Calculated properties

| Formula | Symmetry | System | Functional | Highest spin moment of any atom [μ_B] | experiment |
|---|---|---|---|---|---|
| monoclinic CoCl2 | C2/m | in the MnCl2 lattice | DFT (LDA) | 2.304 | unstrained CoCl2 (R-3m): ordered moment = 3 μB (for Co, neutron diffraction) |